crystal  symmetry  case  method  remark  result  lab value
Cs2PdBr4  I4/mmm  -  HSE  -  average volume per atom 44 Å^3/atom  -
LaYMn2Co2As4  C222  on the lattice of LaYMn2Co2P4  OFR2  -  average DOS within approximately ±0.2 eV of the Fermi level 0.484 states/eV per atom  -
MnCo2Al  Fm-3m, no. 225  -  vdW-DF-C09  -  ⟨vF⟩ 1.510 10⁵ m/s; near-EF spin polarization 85.67 %; max. atomic spin moment ms 2.508 μ_B  -
C49 HfSi2  Cmcm  at 16 GPa  MACE-MPA-0 (machine-learned potential)  without LO-TO splitting  highest-frequency Γ mode without LO–TO splitting 468 1/cm  -
Ta3NbW2Mo2  I4mm, no. 107  -  r²SCAN  -  density 14.85 g/cc; mean NN distance 2.785 Å; a-axis lattice constant 4.553 Å; c-axis length 12.89 Å; average bond length from Ta to its 8 closest atoms 2.790 Å; average bond length from Nb to its 8 closest atoms 2.789 Å  -
Ba2Au2Zn  Immm, no. 71  -  r2SCAN+D3(BJ)-ATM  -  E_form -0.6 eV atom⁻¹  -
CaSn2Se3  Immm, no. 71  sheared by +2.25% between the [001] and [010] axes  SG4  doubtful  average high-frequency dielectric constant 18.39; direction-averaged n(0) 4.288  -
HgIn4As4S  R3m, no. 160  same cell size and shape as HgIn4P4S  r²SCAN  -  calculated band gap 0.3 eV  -
GaIn2As2Sb  I-4m2  -  GGA-PBEsol  -  E_form -0.1 eV atom⁻¹  -
AsSBr  P-1, no. 2  at 2 GPa  LDA  -  calculated band gap 1.1 eV  AsSBr (phase not stated) at ambient pressure: optical gap 2.67 eV (absorption edge)
BiNbO4  C2/c  -  r²SCAN  -  E_form -2.3 eV atom⁻¹  -
ordered MgGe0.5Sn0.5  I4/mmm, no. 139  -  WC  -  calculated band gap 0.0 eV  -
As2TeSeCl2  P-1  -  TASK  -  harmonic average of the effective mass of holes over crystal directions 0.665 mₑ  -
La2Sc4InGa5  I4/mmm, no. 139  -  WC  -  average DOS within approximately ±0.4 eV of the Fermi level 0.632 states/eV per atom  -
Mn3V2O8  P-1, no. 2  same cell size and shape as Zn3V2O8  HSE  -  max. atomic spin moment ms 4.292 μ_B  unstrained Mn3V2O8 (Cmce): ordered moment 4 μB (for Mn, 3.04 K, neutron powder diffraction)
InSe  Pnnm, no. 58  -  HSE  -  calculated minimum vertical band gap 1.757 eV  InSe (hexagonal layered): smallest direct gap 1.4 eV